Computed values

Calculations on Sc4AuCd3 (space group P4/mmm) with r2SCAN yield an E_form of -0.46 eV atom⁻¹.
With derived from the RPA on formation and cohesion (on r2SCAN's orbitals), we obtain for tetragonal CaWO4 a ΔE_f per O atom (RPA) of -4.19 eV.
With r2SCAN, we obtain for the (1 1 0) face of NaCaMgAlSi4O12 (space group C2) a surface energy σ of 1.09 J/m².
Calculations on GdBiO3 (space group R-3) with HSE06 yield a computed band-gap energy of 3.89 eV. Measurements on GdBiO3 (fluorite-type cubic, Fm-3m) find a band gap of 2.25 eV (powder, UV-Vis diffuse reflectance).